compound	symmetry	system	theory	volume [Å³ per atom]	experimental value
CrRh4	I4/m	+1% uniaxial strain along [100]	r²SCAN	14	-
HfCo3	Pm-3m	-	GGA-PBEsol	12	-
MgCdGe2P4	I-4	-	PET-OMat-S (machine-learned potential)	23	-
GaAl2As3	Immm	-	GFN1-xTB (tight binding)	17	-
Ge6STe5	C2/m	-	MACE-MPA-0 (machine-learned potential)	26	-
SrLa2TiO6	R-3	-	GGA-PBEsol	14	-
TaMoCuPt	Pmmm	-	WC	15	-
GaS (gallium monosulfide)	R3m	+3% biaxial strain in the (0001) plane	r2SCAN+D4	22	unstrained GaS (P63/mmc): volume = 21.57 Å³/atom (diffraction)
KLaSn2O6	Imm2	-	PBEsol+U	13	-
PbO2 (plumbic oxide)	C2/m	at 3 GPa	GGA-PBEsol	14	PbO2 (P42/mnm) at ambient pressure: volume = 13.87 Å³/atom (diffraction)
Mg3CdS3Se	Cm	-	GGA-PBEsol	24	-
MgNbPt2	P4/mmm	-	HSE06	16	-
HfTa5Sn2	P-4m2	-	r2SCAN+D3(BJ)+SOC	19	-
černýite (copper cadmium tin sulphide)	-	-	r²SCAN	21	-
Ca2Mg4Pd3Pt	Amm2	-	r²SCAN	21	-
CaAl2Te4	P4/nbm	-	GGA-PBEsol	30	-